PET-MAD-S 1.6 (machine-learned potential) run on C₄Si₃Sn (Pmm2) finished: B0 = 192 GPa
PBEsol run on monoclinic LiYO2 (P21/c), -1.2% uniaxial strain along [010] finished: elastic strain energy = 0.793 meV per atom, applied uniaxial stress (σ > 0 for tension) = -1.630 GPa
PBEsol run on MgS₃Zn₂ (Cc), applied [001]–[010] shear of +5.4% finished: CBM effective mass = 0.19 m_e
rev-vdW-DF2 run on SnPt2Sb2Te6 (R3m), -3% biaxial strain in the (0001) plane finished: volume per atom = 27.1 Å³ per atom
PBE run on HfZrS2Se2, sheet, +2% biaxial strain in its plane finished: calculated VBM–CBM gap = 0.94 eV
WC run on Cu2PbGeS4 (I-4), +2.4% biaxial strain in the (001) plane, other dimensions held (remark: doubtful) finished: CBM effective mass = 0.47 m_e
LDA (VWN) run on Zr3TiN4 (P4/mmm) finished: electronic density of states near the Fermi level (within about 0.2 eV) = 0.380 states/eV per atom
PBE run on BePS₄Y₃ (P4̄3m) (remark: without LO-TO splitting) finished: highest phonon wavenumber at q = 0 (without LO–TO splitting) = 586 cm-1
PET-OMat-S (machine-learned potential) run on As₂Ga₃In₃N₄ (Cm), biaxial ε∥ = +3%, (001) plane finished: elastic strain energy = 3.759 meV per atom, direction-averaged in-plane stress σip (positive for tension) = 0.307 GPa
RPBE run on GePd₄Si₃ (Pm) finished: heat of formation = -0.45 eV atom⁻¹
PET-OMat-S (machine-learned potential) run on Al₃As₂In₂Sb₃ (Cm) finished: B0 = 49 GPa
AM05 run on titanium monosilicide (Cmmm), biaxial ε∥ = +1.6%, (010) plane finished: volume per atom = 14.1 Å³ per atom
MACE-MPA-0 (machine-learned potential) run on LaO₆Pb₂Ta (R3̄), R3̄ site ordering, fraction of unlike pairs = 64% finished: ΔE relative to the R3̄ ordered structure (73% unlike pairs) = 35.73 meV per atom
PBE run on Hf₂NbO₉Pb₃ (P4/mmm) (remark: doubtful) finished: electronic density of states near the Fermi level (within about 0.4 eV) = 0.210 states/eV per atom
PBE run on KLiTe (P4/nmm), biaxial ε∥ = -1%, (001) plane finished: volume per atom = 30.0 Å³ per atom [observed: unstrained KLiTe (P4/nmm): volume 30.12 Å³/atom (diffraction)]
PBEsol run on CaMnFeP2 (I-4m2), -1% biaxial strain in the (001) plane finished: unit-cell edge length a = 3.785 Å, c-axis length = 9.756 Å, density = 5.058 g cm⁻³, avg. NN distance rNN = 2.346 Å, shortest P–neighbor distance in the first coordination shell = 2.183 Å, longest P–neighbour distance in the first coordination sphere = 2.183 Å
r2SCAN run on MgCdHg2S4 (Pmm2) finished: hole eff. mass (directional harmonic avg.) = 0.320 m_e
vdW-DF-cx run on Sc2BiAlO6 (P-6m2) finished: calculated Eg (direct) = 2.104 eV
r2SCAN run on Ru2Si (Pnma), +2% biaxial strain in the (100) plane, other dimensions held finished: avg. NN distance rNN = 2.480 Å, shortest Ru–neighbor distance in the first coordination shell = 2.479 Å, longest Ru–neighbour distance in the first coordination sphere = 2.934 Å
PBE run on aluminum sulfide (R3̄c), biaxial ε∥ = +3%, (0001) plane (remark: without LO-TO splitting) finished: highest phonon wavenumber at q = 0 (without LO–TO splitting) = 374 cm-1
AM05 run on Ba₂O₆TiZr (P4/mmm), [001] axis strained uniaxially by -0.8% finished: calculated VBM–CBM gap = 2.15 eV [observed: unstrained Ba2O6TiZr (alloy, Pm-3m): band gap 3.3 eV (diffuse reflectance)]
PBE run on Cd₃Se₄Zn (P3m1) finished: hole eff. mass (directional harmonic avg.) = 0.176 m_e
PBEsol0 run on CrIn₂O₆ (P3̄1m), [0001] axis strained uniaxially by +3% finished: calculated VBM–CBM gap = 2.07 eV
PBE run on body-centered cubic arsenic, external pressure of 0.5 GPa finished: volume per atom = 18.9 Å³ per atom [observed: As (R-3m) at ambient pressure: volume 21.33 Å³/atom (78 K, diffraction)]